First-principles data

According to GGA-PBEsol, BaAu2Si2 (I4/mmm) has a minimum optical phonon frequency ω_min at the Γ point (imaginary modes negative) of 48.17 cm^-1. At the HSE06+D3 level, Ti3SO5 (P31m, #157) shows a theoretical E_gap of 3.42 eV. According to MS0, Sc2HfZrTi4Sb4 (Amm2, #38) has a V/N of 20.5 Å³/atom. According to PET-MAD-S 1.6+D3(BJ) (machine-learned potential), InGa3N4 (P-43m, #215) has a mean phonon thermal conductivity κ_ph at a temperature of 300 K of 95.27 W/(m K) and an orientation-averaged phonon thermal conductivity at 300 K for isotopically pure material of 106.9 W/(m K). As measured, In0.25Ga0.75N (alloy, P63mc) has a thermal conductivity of 2.8 W/(m K) (film, 608 nm, 295 K, time-domain thermoreflectance).